DFT results

compound & space group & system & experiment & functional & remark & result \\
\hline
vanadium monotelluride (VTe) & Cmcm, #63 & [100] axis strained by +2.4%, remaining dimensions unchanged & - & r2SCAN & - & highest spin magnetic moment among all atomic sites 2.301 μB \\
C12H10CuN12 & P-1, #2 & - & - & r2SCAN+D3(BJ) & doubtful & highest spin magnetic moment among all atomic sites 0.679 μB \\
MgCo2F6 & P-31m & - & - & mTASK & - & highest spin magnetic moment among all atomic sites 2.833 μB \\
AuUSb2 & P4/nmm, #129 & +3% (001) biaxial strain, out-of-plane dimension fixed & - & HSEsol & doubtful: the result may have an error that comes from the set-up or the analysis & highest spin magnetic moment among all atomic sites 2.315 μB \\
Cu3SrGe4O12 & Im-3, #204 & - & - & B3PW91 & - & highest spin magnetic moment among all atomic sites 0.706 μB \\
CoPb2TeO6 & R-3, #148 & uniaxially strained by +3.6% along [0001] & unstrained CoPb2TeO6 (monoclinic ordered double perovskite, P21/c): ordered moment 2.43 μB (for Co, 5 K, neutron powder diffraction) & HSE06 & - & highest spin magnetic moment among all atomic sites 2.751 μB; strain energy E_s 7.655 meV/atom; tension-positive uniaxial stress 5.045 GPa \\
vanadyl molybdate (VMoO5) & P4/n, #85 & - & ordered moment 0.41 μB (for V, 2 K, neutron powder diffraction) & HSE06 & - & highest spin magnetic moment among all atomic sites 1.015 μB \\
SnTiFe4O8 & I-4m2, #119 & - & - & r2SCAN & - & highest spin magnetic moment among all atomic sites 3.630 μB \\
V3CuO8 & C2/m, #12 & (010)-plane biaxial strain: -0.5% & - & r2SCAN+D3(BJ) & - & highest spin magnetic moment among all atomic sites 0.836 μB \\
FeS6F2 & P-1 & spins ferromagnetic & - & r2SCAN+rVV10 & - & highest spin magnetic moment among all atomic sites 3.623 μB \\
Cu4Ni5Co & P4/mmm, #123 & [100] axis strained by -2.4%, remaining dimensions unchanged & - & r2SCAN & - & highest spin magnetic moment among all atomic sites 1.923 μB \\
C18H19Br2FeN6O3S2 & Cc & - & - & RS-DDH & - & highest spin magnetic moment among all atomic sites 4.025 μB \\
CuSiF6 & P-1 & - & - & r2SCAN & - & highest spin magnetic moment among all atomic sites 0.820 μB \\
MoV2TiO6 & R3, #146 & - & - & r2SCAN & doubtful & highest spin magnetic moment among all atomic sites 1.743 μB \\
TmRbO2 & R-3m, #166 & - & - & r2SCAN & - & highest spin magnetic moment among all atomic sites 1.899 μB \\